DFT results

According to DFT (r2SCAN), In2O3 (space group P63mc) (at 12 GPa) has a lattice constant a of 7.285 Å, a lattice constant c of 5.171 Å, a density of 7.758 g/cm³, a mean distance to the nearest neighbour of 2.109 Å and a mean distance from the In site to its first shell of neighbours of 2.291 Å. Experimentally, In2O3 (cubic Tl2O3 type, Ia-3) at ambient pressure has a density of 7.14 g/cm³.
At the LAK level, BaHfAs2O8 (space group C2/m, monoclinic) shows a mean electron effective mass of 0.46 electron masses.
According to EAM (force field), Fe2Pt3Pd7 (space group C2/m) has a bulk modulus of 236 GPa.
According to hybrid DFT (HSE06), HfTaNbWC4 (space group Cm) (-1% uniaxial strain along [001]) has a density of states within about 0.2 eV of the Fermi level of 0.241 states/eV per atom, an energy relative to the unstrained cell of 1.898 meV/atom and a uniaxial stress, positive in tension of -5.492 GPa.
According to AM05, FeAl (space group R-3m) (remark: not the ground state; doubtful: it includes the strain energy of another functional's geometry) has a formation energy of -0.14 eV per atom. Experimentally, FeAl (Pm-3m) has a formation enthalpy of -50 kJ/mol (thermochemical measurement).
According to SevenNet-0 (machine-learned potential), Pb7Si (space group P-4m2, tetragonal) (remark: doubtful: it relaxed to a cell whose proportions differ from the given one's by over 8%) has a volume of 40.4 Å³ per atom.
According to MACE-MPA-0 (machine-learned potential), Co2VGeSi2 (space group P4/mmm, tetragonal) has a volume of 11.6 Å³ per atom.
At the DFT (r2SCAN) level, Cu2AuGaSe4 (space group I-42m, tetragonal) (under biaxial strain of +2% in the (100) plane) shows a lattice constant c of 11.28 Å, a density of 6.600 g/cm³, a mean distance to the nearest neighbour of 2.412 Å, a shortest distance from Au to its first shell of neighbours of 2.556 Å, a longest distance from Au to its first shell of neighbours of 2.556 Å and a strain normal to the (100) plane of -3.414 %.
According to DFT (r2SCAN), Fe2Pd3Ni3 (space group Pmmm, orthorhombic) has a density of states within about 0.2 eV of the Fermi level of 0.606 states/eV per atom, a spin polarisation near the Fermi level of -55.25 %, a shear modulus (Hill average) of 82.36 GPa, a Young's modulus (Hill average) of 216.4 GPa, a largest spin moment on one atom of 3.421 μB and a Poisson's ratio (Hill average) of 0.314.
According to DFT (r2SCAN), VPt3 (space group P63/mmc, hexagonal) has a bulk modulus of 260 GPa.
At the revTPSS level, Mg3IrO6 (space group R-3) shows a density of states within about 0.4 eV of the Fermi level of 0.623 states/eV per atom.
At the DFT (LDA) level, PbGeSeO6 (space group P312) (+0.75% uniaxial strain along [0001]) shows a volume of 12.6 Å³ per atom.